crystal; space group; case; method; volume [Å³/atom]; measured
AgAu₂Cu₉; P3̄m1; -; r²SCAN+SOC; 13.0; -
NiLa3O; Pm-3m; -; HSE12s; 24.4; -
ScRhPdCu; Pmmm; -; PBEsol; 14.3; -
Hg₃ZnS₂Te₂; Amm2; -; PBEsol; 28.0; -
ZrIrZnIn; F4̄3m; -; MACE-MPA-0 (machine-learned potential); 17.6; -
Rb₃K₂AgBiSb; R3m; -; mBEEF; 41.3; -
VRh; Pm3̄m; -; HSE06; 14.1; VRh (P4/mmm): volume 13.58 Å³/atom (diffraction)
Cu₂ZnSiS₂Te₂; C2; -; SCAN+rVV10; 21.4; -
KCdI2Br; P4/mmm; -; rSCAN; 38.9; -
NiAg₂; I4/mmm; -; HSEsol; 14.5; -
CaMg₂Sb₂; P3̄m1; +1% biaxial strain in the (0001) plane; PET-OMat-S (machine-learned potential); 29.3; unstrained CaMg2Sb2 (P-3m1): volume 28.51 Å³/atom (diffraction)
TiAs; P63/mmc; at 5 GPa; HSE03; 16.4; -
PtAu₅; Cmmm; -; r²SCAN; 17.1; -
BN (boron nitride); F4̄3m; +2.4% uniaxial strain along [001]; HISS; 5.8; unstrained BN (F-43m): volume 5.91 Å³/atom (diffraction)
MgAg₂SnSe₄; P4̄2m; +3% uniaxial strain along [001]; PET-MAD-S 1.6 (machine-learned potential); 27.5; -
Sr₃PdAs₄; Immm; -1.2% biaxial strain in the (001) plane; SOGGA; 25.9; -
InAlP₂; P4̄m2; -; r²SCAN; 22.9; -
Cd3IrAu2; P4/mmm; -; r²SCAN; 17.9; -
In₃SbSe₂; I4/mmm; +1.6% uniaxial strain along [110]; r²SCAN; 26.4; -
CuYSn; P63mc; -; OFR2; 21.0; -
Mg₂Si₂P₃As; C2; -; r²SCAN; 21.5; -
BaIn₂Sb; P4mm; -; PBEsol; 32.2; -
LiYS₂; I4₁/amd; -; LDA; 19.2; -
stannite CuZn₂InS₄; I4̄2m; +0.8% uniaxial strain along [110]; HSE06; 20.8; -
Mg2CdZnTeSe3; Pmm2; -; LDA; 26.8; -
InTaO4; Cmmm; +2% uniaxial strain along [100]; LDA; 12.2; unstrained InTaO4 (P2/c): volume 11.98 Å³/atom (diffraction)
Sr₃VAsO₈; R3m; -; TM; 14.0; -
Y₂Cu₂Te₃S; Cm; -; r²SCAN; 25.8; -
NaNCO; R3̄; -; r²SCAN; 17.8; -
Li2ZnSiS2Se2; C2; -; r²SCAN+SOC; 20.7; -
In₇P₂As₃Sb₂; R3m; -0.75% uniaxial strain along [1-100]; GFN1-xTB (tight binding); 29.2; -
SrPbCl₄; P4/mmm; -; AM05; 28.1; -